First-principles data

With LDA, we obtain for AuCuSnBi(11-20) surface (No. 156) (6.5 Å film) a work function of 4.6 eV. Calculations on the (110) surface of Fe3Co2Ni (P4/mmm) (6.1 Å film) with PBEsol yield a work function of 4.8 eV. With PBE, we obtain for Fe2CoPd(110) surface (No. 123) (7.8 Å film) a work function of 4.6 eV. With optB86b-vdW, we obtain for the (010) surface of Ni2GeSi (Pmc21) (16.9 Å film) a work function of 4.5 eV. With LDA, we obtain for tetragonal LaC2(001) surface (16.3 Å film) a work function of 4.3 eV. With RPBE, we obtain for hexagonal diamond Sn(0001) surface (No. 194) (15.4 Å film, hydrogen-capped) a work function of 4.4 eV. Calculations on BiAs(11-20) surface (No. 160) (4.2 Å film) with PBE yield a work function of 4.2 eV. Calculations on the (0001) surface of Ti2O3 (R-3c) (6.9 Å film) with PBEsol+D3(BJ) yield a work function of 3.1 eV. Experimentally, Ti2O3 (R-3c) has a work function of 3.9 eV (single crystal, (10-12) face, UHV cleaved). Calculations on 1T''-NbTe2(010) surface (7.2 Å film) with PBE yield a work function of 5.1 eV. With r2SCAN, we obtain for D03 Mg3La(110) surface (7.9 Å film) a work function of 3.6 eV. Calculations on the (111) surface of Mo (Im-3m) (7.3 Å film) with LDA (remark: doubtful: the pseudopotential, basis or grid may have caused an error) yield a work function of 3.7 eV. Experiment gives the (111) surface of Mo (Im-3m) a work function of 4.4 eV (single crystal, (111) face, thermionic emission). Calculations on the (100) surface of rutile VO2 (P42/mnm) (11.5 Å film) with LDA yield a work function of 6.1 eV. In experiments on VO2 (P21/c), the work function is 4.81 eV.